Calculated properties

Formula	Symmetry	Theory	Remark	Longitudinal wave velocity of the polycrystalline aggregate [km s⁻¹]	S-wave velocity of the polycrystalline material [km s⁻¹]	Elastic Debye temperature θ_D [K]	experiment
Na2Ag2Cl3Br	P4/mmm, #123	vdW-DF-cx	-	3.585	1.625	194.4	-
Zn3GaN4	P-43m, #215	PBEsol	-	6.054	2.719	404.5	-
GaPOSe2S	P1, #1	PBEsol	-	3.485	2.104	246.1	-
Pt8AgAu	P2/m, #10	r²SCAN	-	3.936	1.639	220.8	-
Sr3CaN4H2	P1, #1	PBEsol	-	4.542	2.508	326.0	-
TaNiSi4	R-3m, #166	PBEsol	-	6.243	3.320	451.6	-
Ga2Al3P3As2	Imm2, #44	PBEsol	-	6.224	3.539	422.9	-
Ga2BP3	Cmc21	PET-MAD-S 1.6 (machine-learned potential)	-	7.047	4.272	547.8	-
Cd6HfO8	Fm-3m, #225	PBEsol	-	4.805	2.342	327.8	-
Nb4Co3Ir	I4/mmm, #139	HSE06	-	5.539	2.524	349.3	-
Ba2AuAs	Fm-3m, #225	PET-OMAD-S (machine-learned potential)	-	2.988	1.676	177.8	-
Al2In	C2/m, #12	r²SCAN	-	3.941	1.625	202.7	-
BaSr3Mg2Sb2As2	Cm	HSE06	-	3.983	2.315	239.5	-
MoVC	P2_1/m, #11	PBEsol	-	7.737	4.438	651.0	-
MoV2	Fd-3m	PET-OMAD-S (machine-learned potential)	-	6.168	2.908	406.5	-
MnRuNiAl	F-43m, #216	PET-OMat-S (machine-learned potential)	-	6.253	3.304	469.1	-
Ag3Ga	Pm-3m	PET-OMAD-S (machine-learned potential)	-	3.591	1.487	197.4	-
Sr2ScRuO6	Fm-3m	MACE-MPA-0 (machine-learned potential)	not the ground state	6.899	3.796	533.6	-
NbMo	Cmmm, #65	r²SCAN	-	5.843	2.770	363.1	Nb0.5Mo0.5 (alloy, bcc, Im-3m): Debye temperature 380 K (calorimetric)
Hf6MoW2Pd3	Cmmm, #65	PBEsol	doubtful: it relaxed to a cell whose proportions differ from the given one's by over 8%	4.228	2.106	269.9	-
W4Si7Ge	Imm2, #44	PBEsol	-	6.882	4.351	597.7	-
K2NaZnF6	Fm-3m, #225	PBEsol	-	4.658	2.450	336.4	-
VPd2	Cmcm, #63	PBEsol	-	5.430	2.610	362.8	-
PdSn2	Fm-3m	PET-OMAD-S (machine-learned potential)	-	3.530	1.294	155.4	PdSn2 (tetragonal, I41/acd): Debye temperature 172.2 K (calorimetric, low-temperature heat capacity)